{"compound": "BiCmBr6", "space_group": "C2", "method": "DFT-HSE06", "calculated least direct gap [eV]": 4.41, "calculated band gap with spin-orbit coupling [eV]": 3.58}
{"compound": "Cm₂GeCl₂", "space_group": "P-3m1", "method": "DFT-HSE06", "calculated least direct gap [eV]": 0.54, "calculated band gap with spin-orbit coupling [eV]": 0.47}
{"compound": "Ba₂HoO₆Re", "space_group": "Fm-3m", "method": "DFT-HSE06", "remark": "4f levels left out", "calculated least direct gap [eV]": 1.29}
{"compound": "CsHgAsO4", "space_group": "P-1", "method": "DFT-HSE06", "calculated least direct gap [eV]": 3.66, "calculated band gap with spin-orbit coupling [eV]": 3.48, "calculated least direct gap with spin-orbit coupling [eV]": 3.64}
{"compound": "PmRhTe", "space_group": "F-43m", "method": "DFT-HSE06", "remark": "4f levels left out", "calculated least direct gap [eV]": 1.22, "calculated band gap with spin-orbit coupling [eV]": 1.14, "calculated least direct gap with spin-orbit coupling [eV]": 1.16}
{"compound": "NaZr2(PO4)3", "space_group": "R-3c", "method": "DFT-r2SCAN", "calculated least direct gap [eV]": 4.98}
{"compound": "C₈H₆BrCl₃O", "space_group": "P-1", "method": "r²SCAN+rVV10", "calculated least direct gap [eV]": 3.90}
{"compound": "Br₂CaEuH₂O₂", "space_group": "P3m1", "method": "DFT-HSE06", "calculated least direct gap [eV]": 2.81}
{"compound": "BeS", "space_group": "P63mc", "method": "GW (G0W0 from r²SCAN)", "calculated least direct gap [eV]": 6.07, "quasiparticle weight at valence top": 0.80, "quasiparticle weight at conduction bottom": 0.83}
{"compound": "O₂SrZn", "space_group": "Pnma", "method": "GW (G0W0 from r²SCAN)", "calculated least direct gap [eV]": 4.41, "quasiparticle weight at valence top": 0.77, "quasiparticle weight at conduction bottom": 0.83, "calculated band gap with spin-orbit coupling [eV]": 4.41, "calculated least direct gap with spin-orbit coupling [eV]": 4.41, "measured": "O2SrZn (Pnma): band gap 3.95 eV (nanostructure, optical absorption edge)"}
{"compound": "Cl₆TaTl", "space_group": "C2/c", "method": "r²SCAN+rVV10", "calculated least direct gap [eV]": 2.99, "calculated band gap with spin-orbit coupling [eV]": 2.90}
{"compound": "C₂₀H₂₀CuF₆N₄P", "space_group": "I-4", "method": "DFT-HSE06", "calculated least direct gap [eV]": 3.29, "calculated band gap with spin-orbit coupling [eV]": 3.26}
{"compound": "C₁₆H₁₁BrCl₂O₂", "space_group": "P-1", "method": "DFT-HSE06", "calculated least direct gap [eV]": 3.00, "calculated band gap with spin-orbit coupling [eV]": 2.96}
{"compound": "Cu₂NbO₂₄P₆V₃", "space_group": "P1", "method": "r²SCAN+U", "calculated least direct gap [eV]": 0.11}
{"compound": "Fr2RaNb2O7", "space_group": "C2/m", "method": "DFT-HSE06", "calculated least direct gap [eV]": 4.13, "calculated band gap with spin-orbit coupling [eV]": 3.73, "calculated least direct gap with spin-orbit coupling [eV]": 3.95}
{"compound": "AgBr₃Ra", "space_group": "C2/m", "method": "DFT-HSE06", "calculated least direct gap [eV]": 3.86, "calculated band gap with spin-orbit coupling [eV]": 3.78, "calculated least direct gap with spin-orbit coupling [eV]": 3.78}